Simulation summary

Crystal; Symmetry; Case; Method; Remark; Result; experimental value
monoclinic Al₆PAs₃Sb₂; #8; at 2 GPa; GGA-PBE; doubtful; hole mass (harmonic mean over directions) 0.347 m_e; -
tin tantalum selenide SnTaSe₄; -; two-dimensional (2D) nanosheet; GGA-PBE; -; density of states within about 0.2 eV of the Fermi level 0.446 states/eV per atom; -
LiLaVAs2; Pmmm; spins alternating (010) planes; GGA-PBEsol; -; volume 19.1 Å³/atom; -
orthorhombic ordered Ni₂Ge₀.₇₅Si₀.₂₅; #25; +0.75% uniaxial strain along [010]; r²SCAN; -; "longest distance from Ge to its first shell of neighbours 2.632 Å; mean transverse strain -0.162 %"; -
SrTiPt2Ga2; Imm2; at 1 GPa; PET-OMAD-S (machine-learned potential); -; volume 18.8 Å³/atom; -
monoclinic Nb-W-Mo compound NbW₂Mo; #6; -; PET-MAD-S 1.6 (machine-learned potential); -; bulk modulus 190 GPa; -
rhombohedral ordered In₀.₅GaAl₀.₅O₃; #146; -2.4% biaxial strain in the (0001) plane; revTPSS; doubtful; hole mass (harmonic mean over directions) 2.412 m_e; -
LaSbO3; P21/m; -; MACE-MPA-0 (machine-learned potential); -; formation energy -2.55 eV/atom; -
rhombohedral Zr₂NS; #166; -; SevenNet-0 (machine-learned potential); -; "elastic constant C44 54.18 GPa; Poisson's ratio (Hill average) 0.339; longitudinal speed of sound in a polycrystal 6.148 km/s; transverse speed of sound in a polycrystal 3.036 km/s; elastic Debye temperature 408.3 K"; -
MnP-type nickel germanide; -; -1.5% uniaxial strain along [001]; LDA; -; "lattice constant a 5.258 Å; lattice constant b 3.447 Å; lattice constant c 5.588 Å; density 8.611 g/cm³; mean distance to the nearest neighbour 2.296 Å; shortest distance from Ge to its first shell of neighbours 2.296 Å"; NiGe (Pnma): a = 5.4, b = 3.45, c = 5.85 Å (powder, X-ray diffraction, on the paper's own axes)
orthorhombic Sc-Hf-Nb compound ScHf₂Nb; #25; -0.75% biaxial strain in the (001) plane; optB88-vdW; -; "density of states within about 0.2 eV of the Fermi level 0.960 states/eV per atom; mean Fermi velocity 2.887 10⁵ m/s"; -
Ge4SSe3; P21; -2.4% uniaxial strain along [010]; LDA; -; calculated band gap 0.55 eV; GeS0.25Se0.75 (alloy, Pnma): band gap 1.27 eV (nanostructure, diffuse reflectance)
monoclinic ordered In₃.₅Al₀.₅N₃Sb; #6; -; GGA-PBEsol; -; formation energy 0.03 eV/atom; -
Li2TaNbO6; C2; -1% biaxial strain in the (100) plane; r²SCAN; doubtful; hole mass (harmonic mean over directions) 1.438 m_e; -
InBr3; -; sheet; GGA-PBEsol; -; ionization energy 7.27 eV; -
Ca2Ti2MnO8; C2/m; -; GGA-PBEsol; without LO-TO splitting; highest zone-center phonon frequency 674 cm-1; -
hexagonal Lu-Ni compound LuNi₅; #191; -; GGA-PBEsol; -; formation energy -0.32 eV/atom; -
tetragonal MgGa₂GeN₄; #82; +1.5% biaxial strain in the (001) plane; GLLB-SC; -; calculated smallest direct gap 3.353 eV; -
cubic Ir-Au compound IrAu; #221; -; GGA-PBE; -; "density of states within about 0.2 eV of the Fermi level 1.557 states/eV per atom; mean Fermi velocity 3.664 10⁵ m/s; Drude plasma energy (mean over directions) 7.377 eV; resistivity times mean free path, ρλ (mean over directions) 4.852 10⁻¹⁶ Ω m²"; -
delta-AuSn; -; -4.5% biaxial strain in the (11-20) plane; GGA-PBEsol; -; "density of states within about 0.2 eV of the Fermi level 0.364 states/eV per atom; energy relative to the unstrained cell 41.28 meV/atom; mean in-plane stress, positive in tension -6.566 GPa"; -
monoclinic titanium platinum sulfide TiPtS₄; #10; on the lattice of CrPtS4; GGA-PBE; -; calculated band gap 0.00 eV; -
tetragonal ordered Ba₀.₅Sr₀.₅TiO₃; #123; +1.5% biaxial strain in the (001) plane, other dimensions held; LDA; -; mean electron effective mass 0.55 m_e; -
beta-chromium phosphate; #63; -3% biaxial strain in the (001) plane; GGA-PBEsol; not the ground state; "hole mass (harmonic mean over directions) 2.405 m_e; largest spin moment on one atom 2.794 μB; energy relative to the unstrained cell 18.11 meV/atom; mean in-plane stress, positive in tension -9.216 GPa"; unstrained CrPO4 (β, CrVO4 type, Cmcm): ordered moment 2.5 μB (for Cr, neutron diffraction)
hexagonal ordered VW₀.₅Mo₀.₅S₄; #187; +1.5% biaxial strain in the (0001) plane, other dimensions held; RPBE; -; net magnetic moment 0.14 μB/atom; -